Calculated properties

r2SCAN gives tetragonal CaF$_{2}$ (calcium fluoride) (P4$_{2}$/mnm) (+3.6% biaxial strain parallel to (001)) a calculated VBM–CBM gap of 7.5 eV. In the lab, unstrained CaF2 (Fm-3m) shows a band gap of 11.8 eV (indirect).
LDA gives hexagonal indium gallium aluminum sulfide (In$_{2}$GaAlS$_{6}$) (P$\bar{6}$m2) (P = 2 GPa) a calculated VBM–CBM gap of 0.3 eV.
PBE predicts that orthorhombic AlB$_{5}$N$_{6}$ (Amm2) (P = 2 GPa) has a calculated VBM–CBM gap of 2.1 eV.
PBE predicts that thortveitite (scandium disilicate) (C2/m) (biaxially strained by +2% in the (001) plane, cell otherwise fixed) has a calculated VBM–CBM gap of 4.1 eV.
HSEsol gives a nanosheet of SnO (tin monoxide) (uniaxial strain ε$_{xx}$ = +4.8%, x ∥ shortest lattice vector) a calculated VBM–CBM gap of 3.8 eV.
PBE gives tetragonal SrCoSO$_{2}$ (P4/mmm) a calculated VBM–CBM gap of 0.0 eV.
RPBE+D3 predicts that tetragonal AgInSe$_{2}$ (silver indium selenide) (I$\bar{4}$2d) (lattice parameters set to AgGaSe$_{2}$ values) has a calculated VBM–CBM gap of 0.2 eV. In the lab, unstrained AgInSe2 (I-42d) shows a band gap of 1.18 eV.
PBE gives InAlN2 (R-3m) a calculated VBM–CBM gap of 1.7 eV. Experimentally, Al0.5In0.5N (alloy, wurtzite, P63mc) has an optical gap of 2.56 eV (film, sputtered on sapphire, degenerate n-type 10^20-10^21 cm-3, Burstein-Moss shifted).
PBE predicts that Ga3AlO6 (R3) (+3% biaxial strain in the (0001) plane) has a calculated VBM–CBM gap of 2.4 eV. Measurements on Al0.5Ga1.5O3 (alloy, monoclinic beta, C2/m) find a band gap of 5.15 eV (film, XPS energy loss onset).
HSE06@PBE gives trigonal AlBN$_{2}$ (P3m1) a calculated VBM–CBM gap of 5.5 eV.
r²SCAN+rVV10 predicts that monoclinic Zr$_{2}$SSe$_{2}$Te (Cm) has a calculated VBM–CBM gap of 0.0 eV.
r2SCAN predicts that CoNiB2 (P21/m) has a calculated VBM–CBM gap of 0.0 eV.
HSE06@PBE gives Ga7P4As3 (Cm) a calculated VBM–CBM gap of 2.1 eV.
PBEsol gives rhombohedral intermetallic MgZrBi$_{2}$ (R$\bar{3}$m) (uniaxially strained by +1% along [0001]) a calculated VBM–CBM gap of 0.0 eV.
HSEsol gives orthorhombic barium strontium tin oxide (Ba$_{2}$SrSn$_{3}$O$_{9}$) (Cmmm) a calculated VBM–CBM gap of 2.2 eV.
PBEsol gives orthorhombic GeSi$_{2}$O$_{6}$ (C222) (P = 6 GPa) a calculated VBM–CBM gap of 4.5 eV.
r2SCAN gives monoclinic lanthanum yttrium aluminum oxide (La$_{2}$YAlO$_{6}$) (C2/m) a calculated VBM–CBM gap of 4.4 eV.
HSE06@PBE gives MoSTe (R3m) a calculated VBM–CBM gap of 0.8 eV.
HSE06 gives tetragonal niobium zirconium chromium nitride (NbZrCrN$_{3}$) (I4mm) (remark: not the ground state) a calculated VBM–CBM gap of 0.0 eV.
PBE+D3(BJ) gives monoclinic HfZrSe$_{3}$Te (P2$_{1}$/m) a calculated VBM–CBM gap of 0.0 eV.
PW91 predicts that PtNiGe2 (P21/m) (+1% biaxial strain in the (001) plane) has a calculated VBM–CBM gap of 0.0 eV.
PBEsol gives Hf6C5 (C2/m) (+0.8% biaxial strain in the (001) plane) a calculated VBM–CBM gap of 0.0 eV.
GW (G₀W₀@LDA) gives tetragonal tin silicide (SnSi$_{3}$) (P$\bar{4}$m2) a calculated VBM–CBM gap of 0.7 eV.
PBE gives monoclinic intermetallic PtNiCu$_{2}$ (C2/m) (P = 4.5 GPa) a calculated VBM–CBM gap of 0.0 eV.